Simulation summary

When TaCuSi (Pnma) is calculated with r2SCAN, the shear modulus is 108 GPa and the elastic modulus is 276 GPa.
We ran r2SCAN+U on Ba2CoReO6 (Fm-3m) and found that its energy gain of the most stable spin configuration, collinear or otherwise, over ferromagnetic alignment is 0.0 meV per magnetic atom.
We ran r2SCAN on SrLu2O4 (Cmcm) and found that its phonon thermal conductivity κph in the direction where it is highest, from the Boltzmann equation with r2SCAN at 300 K is 12.42 W/m·K and its lattice thermal conductivity enhancement on isotopic purification at 300 K (r2SCAN) is 0.2 %.
We ran r2SCAN on Mn12Ge5 (I4/m) (wavelength: 633, thickness: 10) and found that its minimum plasma frequency over polarization directions is 1.65 eV, its second-largest principal plasma energy ħω_p as a fraction of the largest is 0.62, its optical reflectivity at a wavelength of 633 nm is 51 %, its plasmonic FOM (−Re ε/Im ε) at 633 nm is 0.00, its L* value is 75 and its a* (CIE 1976 L*a*b*) is 0.00.
We ran r2SCAN on CaIrSi3 (I4mm) and found that its bulk modulus is 119 GPa.
When Sc3HfO (Pm-3m) is calculated with PBEsol, the bulk modulus is 99 GPa.
When SnV6O12 (P-1) is calculated with r2SCAN+U, the shear modulus is 87 GPa and the elastic modulus is 229 GPa.
When ZrSBr (Pmmn) is calculated with r2SCAN, the first peak position above the first inflection point is 2.8 eV.
We ran r2SCAN on the (0001) surface plane of Ti5Al2C3 MAX phase and found that its surface formation energy is 2.10 J m⁻².
When AlVTe2O8 (P21/c) is measured, the volume is 13.05 Å³/atom (298 K, diffraction). We ran r2SCAN+U+rVV10 on AlVTe2O8 (P21/c) and found that its cell volume per atom is 12.7 Å^3/atom.
When Heusler Co2TiAl (Fm-3m) is calculated with r2SCAN, the mass density is 6.50 g/cm3, the decomposition energy (negative if stable) is -82 meV atom⁻¹, the cohesive energy per atom is 5.02 eV/atom and the Fermi-level density of states is 0.25 per eV per atom.
When AgZn2GaSe4 (I-42m) is calculated with PBEsol, with HSE06's band energies, the product of the hole mobility and the 3/2 power of the relative DOS effective mass is 50 cm² V⁻¹ s⁻¹ and the μh ⊥ c (tetragonal, trigonal or hexagonal) is 66 cm² V⁻¹ s⁻¹.
We ran ensemble Monte Carlo (on r2SCAN's valleys corrected by HSE06, with an input set by hand) on InGeTe3 (P-31m) (bands: hse06, direction: fastest, kelvin: 300, field: 100, length: 50, height: 0.6) (remark: with an input chosen by hand) and found that its electron peak velocity v_peak is 0.495 10⁷ cm/s, its applied field needed to bring electrons to 90% of their highest drift velocity is 32 kV/cm, its field E_peak of maximum electron drift velocity is 47 kV/cm, its electron velocity roll-off from the peak field Ep to 2E_p is 21 %, its electron vd (100 kV/cm) is 0.37 10⁷ cm/s and its average electron energy at 100 kV/cm is 0.533 eV.
When Pd5Se8 (F-43m) is calculated with r2SCAN, the cell volume per atom is 22.2 Å^3/atom.
We ran Meep, on r2SCAN on La6CoPb2 (Fm-3m) and found that its WGP extinction ratio at 193 nm is 6.1 dB and its wire grid polarizer transmission (193 nm) is 27 %.
When GaAlN2 (P3m1) (bands: hse06, direction: fastest, kelvin: 300, field: 100, length: 50, height: 2.29) is calculated with ensemble Monte Carlo (on r2SCAN's valleys corrected by HSE06, with an input set by hand) (remark: with an input chosen by hand), the electron peak velocity v_peak is 2.95 10⁷ cm/s, the applied field needed to bring electrons to 90% of their highest drift velocity is 220 kV/cm, the field E_peak of maximum electron drift velocity is 310 kV/cm, the electron velocity roll-off from the peak field Ep to 2E_p is 31 %, the electron vd (100 kV/cm) is 2.05 10⁷ cm/s and the average electron energy at 100 kV/cm is 0.084 eV.